Simulation summary

1. orthorhombic bismuth bromide [Cmc2$_1$, orthorhombic]: r2SCAN+D4 net magnetic moment 0.00 μB per atom
2. rhombohedral U$_5$C$_2$PS$_2$ [R$\bar{3}$m, rhombohedral]: DFT-r2SCAN formation energy -1.05 eV per atom
3. monoclinic CaLaMn$_2$O$_6$ [P2$_1$/m, monoclinic]: DFT-r2SCAN density 5.72 g/cm³, energy above competing phases 0 meV/atom, cohesive energy 5.79 eV/atom, states at Fermi level 0.14 per eV per atom [experiment: La0.5Ca0.5MnO3 (alloy, orthorhombic perovskite, Pnma): density = 5.69 g/cm³ (powder XRD Rietveld)]
4. tetragonal LiMnAs [P4/nmm, tetragonal]: DFT-PBE computed least direct gap 0.69 eV
5. tetragonal LiBaNbO$_4$ [I$\bar{4}$, tetragonal]: DFT-PBE density 4.21 g/cm³, energy above competing phases 22 meV/atom, cohesive energy 6.01 eV/atom
6. hexagonal MoKrCl$_3$ [P6$_3$/mmc, hexagonal]: DFT-r2SCAN computed least direct gap 2.06 eV
7. Al3B5C [P-62m]: DFT-PBE net magnetic moment 0.00 μB per atom
8. rhombohedral titanium trichloride [R$\bar{3}$c, rhombohedral]: r2SCAN+rVV10 formation energy -1.93 eV per atom [experiment: TiCl3 (phase not stated): formation enthalpy = -172.3 kcal/mol (298 K, reduction equilibria)]
9. hexagonal NaZnAs [P6$_3$/mmc, hexagonal]: DFT-HSE06 computed least direct gap 1.25 eV
10. Sm3TlC [Pm-3m]: DFT-r2SCAN (remark: 4f moments left out) net magnetic moment 0.00 μB per atom
11. orthorhombic CsTlHgSe$_2$ [Pmc2$_1$, orthorhombic]: r2SCAN+rVV10 shear modulus 7 GPa, Young's modulus 19 GPa
12. rhombohedral Bi$_5$Al$_3$Br$_{12}$ [R32, rhombohedral]: r2SCAN+D4 density 4.60 g/cm³, energy above competing phases 52 meV/atom
13. monoclinic CaPb$_2$OsO$_6$ [P2$_1$/c, monoclinic]: DFT-r2SCAN largest atomic moment 0.96 μB, magnetisation 0.17 T, size of the spin polarisation at Fermi level 100 %, lead of parallel spins over the best other order 30 meV per magnetic atom
14. MgIn2F4 [I4/mmm]: r2SCAN+rVV10 formation energy -2.62 eV per atom
15. LiFeBr4 [P21/c]: r2SCAN+rVV10 energy to give off solid Br 0.59 eV per Br atom, mass that the first step gives off as Br 7.0 %
16. monoclinic BeBO$_3$ [P2/c, monoclinic]: DFT-PBE net magnetic moment 0.20 μB per atom
17. BeC2O4 [I4/mcm]: r2SCAN+rVV10 bulk modulus 36 GPa
18. monoclinic CrAs$_2$O$_7$ [P2$_1$, monoclinic]: r2SCAN+U net magnetic moment 0.20 μB per atom
19. Ti2Si2O7 [C2/m], no spin: DFT-r2SCAN volume 10.9 Å³ per atom
20. hexagonal LiTcN$_2$ [P6$_3$/mmc, hexagonal]: DFT-r2SCAN computed band gap 0.23 eV
21. monoclinic Rb$_2$Ga$_2$SeS$_3$ [Cm, monoclinic]: DD-r2SCANH with spin-orbit coupling computed band gap 4.96 eV
22. AsHBrCl7 [P-1]: r2SCAN+rVV10 density 2.42 g/cm³, cohesive energy 2.11 eV/atom
23. NaSc(CO3)2 [R-3]: DFT-HSE06 volume 11.3 Å³ per atom
24. hexagonal Hf$_9$Os$_3$PtSi [P6$_3$/mmc, hexagonal]: DFT-r2SCAN volume 19.1 Å³ per atom
25. orthorhombic Br$_2$·H$_2$O [Cmcm, orthorhombic]: r2SCAN+rVV10 density 3.34 g/cm³, energy above competing phases 66 meV/atom, cohesive energy 2.67 eV/atom
26. cubic Y$_2$CdO$_4$ [Fd$\bar{3}$m, cubic]: DFT-PBE density 5.33 g/cm³, cohesive energy 5.87 eV/atom
27. Ba2InSbO6 [Fm-3m]: r2SCAN+rVV10 density 7.15 g/cm³, energy above competing phases -90 meV/atom, cohesive energy 5.19 eV/atom [experiment: Ba2InSbO6 (tetragonal): density = 7.33 g/cm³]
28. tetragonal MnNi$_2$Pd [P4/mmm, tetragonal]: DFT-r2SCAN largest atomic moment 3.79 μB, magnetisation 1.28 T, size of the spin polarisation at Fermi level 40 %, lead of parallel spins over the best other order 111.1 meV per magnetic atom
29. TiNF [Pmmn]: DFT-HSE06 formation energy -2.38 eV per atom
30. monoclinic Ba$_2$ThZrO$_6$ [C2/m, monoclinic]: DFT-HSE06 computed least direct gap 5.68 eV
31. orthorhombic La$_2$GeI$_2$ [Pmc2$_1$, orthorhombic]: r2SCAN+rVV10 volume 35.0 Å³ per atom [experiment: La2GeI2 (P-3m1): volume = 37.29 Å³/atom (diffraction)]
32. K4MgP2 [R-3m]: DFT-HSE06 computed band gap 1.16 eV